Calculated properties

crystal & space group & case & functional & remark & result & experiment \\
\hline
awaruite (FeNi₃) & - & (111) surface plane, slab: large & learned potential, on a structure that it relaxed and DFT didn't & - & fluorine adsorption energy predicted by a machine-learning interatomic potential on a structure optimised by the potential rather than by DFT -0.473 eV & - \\
tetragonal YPd₅Te & P4/mmm, No. 123 & (001) surface plane, slab: large & RPBE & - & CO adsorption energy (RPBE) -0.777 eV & - \\
rhombohedral La₃NdHf₄O₁₄ & R3̄m, No. 166 & - & G₀W₀@r2SCAN & 4f levels left out & smallest vertical quasi-particle gap at the G₀W₀ level with an r²SCAN reference 6.38 eV; G₀W₀/r²SCAN gap difference Eg(direct) − Eg(fundamental) 0.01 eV & - \\
triclinic C₃S₈ & P1̄, No. 2 & - & r2SCAN+rVV10 & - & shear modulus of elasticity 8 GPa; Young's modulus (Y) 20 GPa & - \\
rhombohedral Bi₁₀Te₃ & R3̄m, No. 166 & - & r2SCAN & - & volume per atom 36.5 Å³ per atom & - \\
2H-AgInO₂ & - & - & r2SCAN & - & volume per atom 14.8 Å³ per atom & AgInO2 (R-3m): volume = 14.63 Å³/atom (diffraction) \\
orthorhombic Na₂SrI₄ & Cmmm, No. 65 & - & r2SCAN+rVV10 & - & magnetic moment 0.00 μB per atom & - \\
cubic Cu₂CoO₄ & Fd3̄m, No. 227 & - & r2SCAN+U & - & formation enthalpy -0.82 eV/atom & - \\